Computed values

SnZnTe<sub>2</sub> [R-3m, no. 166]
functional: PBEsol
energy of formation: -0.19 eV per atom

Ir2CoNi5Si8 [Pm], -2% uniaxial strain along [010]
functional: LDA
density of states within about 0.4 eV of the Fermi level: 0.332 states/eV per atom

Ba<sub>2</sub>LaTi<sub>3</sub>O<sub>8</sub> [P4/mmm, no. 123]
functional: PW91
remark: without LO-TO splitting
top optical phonon: 534 cm⁻¹

Mg2ZnO3 [Immm], -0.8% biaxial strain in the (010) plane
functional: rigid-ion Morse (force field)
volume: 9.3 Å³ per atom

Lu2FeAlO6 [I4/m]
functional: PBE
remark: not the ground state
net moment: 0.50 μB per atom

AlB<sub>4</sub>N<sub>3</sub>As<sub>2</sub> [Cm, no. 8], pressure: 4 GPa
functional: rev-vdW-DF2
volume: 12.0 Å³ per atom

Be<sub>3</sub>MgS<sub>2</sub>Te<sub>2</sub> [R3m, no. 160]
functional: PBE
volume: 20.8 Å³ per atom

ilmenite cadmium metastannate
functional: PBE0@PBE
calculated band gap: 3.16 eV
measured: band gap = 3.07 eV (ilmenite)

Ti<sub>2</sub>Pt<sub>2</sub>GeSi [P-4m2, no. 115]
functional: PET-OMat-S (machine-learned potential)
remark: without LO-TO splitting
top optical phonon: 329 cm⁻¹

γ-lithium phosphate
functional: HSE06@PBE
calculated smallest direct gap: 7.761 eV
measured: optical gap = 8.16 eV (single crystal, 293 K, optical absorption edge at K = 100 cm-1)

B2 AlRh [Pm-3m, no. 221]
functional: LDA
density of states within about 0.2 eV of the Fermi level: 0.257 states/eV per atom
mean Fermi velocity: 5.679 10⁵ m/s
shear modulus (Hill average): 103.3 GPa
Young's modulus (Hill average): 268.9 GPa
Poisson's ratio (Hill average): 0.301
longitudinal speed of sound in a polycrystal: 6.587 km/s

CoPt<sub>2</sub>NiAl<sub>4</sub> [Amm2, no. 38], (001)-plane biaxial strain: +4.5%
functional: LDA (VWN)
density of states within about 0.2 eV of the Fermi level: 0.574 states/eV per atom

CsBrF [I4/mmm], -0.75% biaxial strain in the (001) plane
functional: PBEsol
remark: doubtful
hole mass (harmonic mean over directions): 2.600 m_e

CsAgF<sub>3</sub> perovskite
functional: PBEsol
density of states within about 0.2 eV of the Fermi level: 0.221 states/eV per atom

Li<sub>2</sub>SnMoO<sub>6</sub> [R3, no. 146]
functional: MACE-MPA-0 (machine-learned potential)
volume: 10.8 Å³ per atom

Cd<sub>2</sub>HgTe<sub>3</sub> [P3m1, no. 156]
functional: Stillinger-Weber (force field)
bulk modulus: 43 GPa